Formula & Symmetry & Case & measured & Theory & Calculated energy band gap [eV] \\
\hline
Sr3Mn4Hg2P6 & C2/m & - & - & r²SCAN+rVV10 & 0.34 \\
PbHgBr4 & C2/m & - & - & DFT-HSE06 & 2.44 \\
CaLa$_2$Se$_4$ & I-42d & - & - & DD-r²SCANH with spin-orbit coupling & 2.75 \\
HgUO4 & Cmmm & - & - & DFT-HSE06 & 3.47 \\
HgICl & I2$_1$2$_1$2$_1$ & - & - & HSE06+D3 & 2.73 \\
Tl$_2$TiS$_3$ & P2$_1$/m & - & - & DFT-HSE06 & 1.07 \\
K2SnTe2 & Immm & - & - & DFT-HSE06 & 0.00 \\
TaIr & P4/mmm & - & - & DFT-r2SCAN & 0.00 \\
Cu$_3$NbTeSe$_3$ & R3m & - & - & DD-r²SCANH with spin-orbit coupling & 2.00 \\
alpha-NaVO3 & C2/c & - & band gap = 3.1 eV (powder, 295 K, diffuse reflectance) & GW (G₀W₀@r²SCAN) & 5.83 \\
NaLi$_2$Zn$_3$P$_3$ & Imm2 & - & - & r²SCAN+rVV10 & 1.61 \\
Hg$_3$PtSe$_2$F$_6$ & P-3m1 & - & - & DFT-HSE06 & 3.06 \\
monoclinic NaSbS$_2$ & - & - & optical gap = 1.73 eV (at room temperature, by diffuse reflectance, on a powder) & DD-r²SCANH with spin-orbit coupling & 1.60 \\
TlCaCl$_3$ & Pnma & - & - & DFT-HSE06 & 5.37 \\
CaCdSb$_2$ & P4/nmm & - & - & r²SCAN+rVV10 & 0.00 \\
Li2ThSb2 & P-3m1 & - & - & DFT-HSE06 & 0.82 \\
TeO$_2$ & P2$_1$/c & - & TeO2 (P41212): optical gap = 3.5 eV & DFT-HSE06 & 3.25 \\
Y$_9$Ru$_2$Cu$_4$ & P-1 & - & - & DFT-r2SCAN & 0.00 \\
BaZnO$_2$ & P3$_1$21 & - & - & DFT-HSE06 & 3.94 \\
NaHf$_3$P$_4$ & R-3m & - & - & DFT-r2SCAN & 0.00 \\
rock-salt MnTe & Fm-3m & - & MnTe (P63/mmc): band gap = 1.27 eV & r²SCAN+rVV10 & 0.56 \\
LiThTeF$_3$ & P-6m2 & start: r²SCAN & - & GW (G₀W₀@r²SCAN) & 1.04 \\
ScZr$_2$O$_5$Br & P2$_1$/m & - & - & HSE06+D3 & 3.89 \\
Ca(SCN)$_2$ & P4$_2$/nmc & - & - & DFT-HSE06 & 4.84 \\